Computed values

Formula  Symmetry  System  measured  Theory  Remark  Theoretical energy band gap [eV]
ordered Mo0.5W0.5O3  P4mm  uniaxial strain ε = -3.6% along [110]  -  PBEsol  doubtful: the cells may differ in a second way, such as a distortion that only some of them made, so their differences needn't come from the stated change  0.3
ordered Ba0.5Ca0.5ZrO3  Imm2  -  -  r2SCAN+D3(BJ)  -  4.3
CdSnSi2O7  C2  -  -  PBE0  -  5.0
ordered Ge0.5Si0.5C  P3m1  lattice fixed to that of SnSiC2  -  HSE06@PBE  -  2.5
ordered PbZr0.5Ti0.5O3  I4mm  (001) in-plane biaxial strain of +2%  -  PBEsol  -  2.1
cubic SrTiO3  Pm-3m  uniaxial strain ε = +1% along [001]  unstrained SrTiO3 (Pm-3m): band gap = 3.2 eV (bulk)  GW (G0W0 from PBE)  -  3.1
ordered PbS0.5Se0.5  C2/m  -  PbS0.5Se0.5 (alloy, Fm-3m): band gap = 0.33 eV (300 K)  PBEsol  doubtful: the gap is so narrow that the bands may be crossed or inverted  0.1
Mo2ReS3Se3  -  2D sheet, in-plane ε_xx = ε_yy = +0.75%  -  r2SCAN+rVV10  -  0.0
fluorite-type CoSi2  Fm-3m  [111] axis strained by +1%, remaining dimensions unchanged  -  r²SCAN  -  0.0
RbTlTe2  P63/mmc  -  -  r2SCAN+SOC  -  0.0
hexagonal BN  -  at 1 GPa  BN (hexagonal, P63/mmc) at ambient pressure: band gap = 6.0 eV  HSE06@PBE  -  4.7
ordered In2S0.5SeTe1.5  -  2D sheet, lattice fixed to that of Sb4SSe2Te3  -  HSE06@PBE  -  0.8
antifluorite Na2O  -  -  -  HSE06@PBE  doubtful: the k-points may have missed a band edge, or a crossing of bands  3.5
Hf2NbTiO8  P-42m  -  -  r²SCAN  doubtful: the run may have ended in a false, metastable or unconverged electronic or spin state  0.0
ordered Mg0.2Cd0.4Zn0.4S  R3m  at 4 GPa  -  HSE06+D3(BJ)-ATM  -  2.8
TiReFeCo  P4mm  -  -  LDA  -  0.0
PtGe2  Pnnm  -1% biaxial strain in the (001) plane  unstrained PtGe2 (Pnnm): band gap = 0 eV (metallic, no gap)  PBEsol  -  0.0
HfSn3S8  R-3m  -  -  r²SCAN  -  1.0
ordered Hf0.5Ti0.5Ge  Cmmm  -  -  r2SCAN+rVV10  -  0.0
ordered Sn0.5Ge1.5SiN4  Pm  (001) in-plane biaxial strain of +0.5%  -  PBE  -  2.0
spinel CdGa2O4  Fd-3m  -  band gap = 3.5 eV (powder, diffuse reflectance)  PBE  -  1.6
Te2MoO9  Cmmm  -  -  PBE  -  0.4
H2ZnSO5  P-1  -1.2% biaxial strain in the (100) plane  -  PBEsol+D3(BJ)  -  4.8
ordered Mg0.5Zn0.5SnO3  Pm  uniaxial strain ε = +1.5% along [010]  -  PBE  -  0.5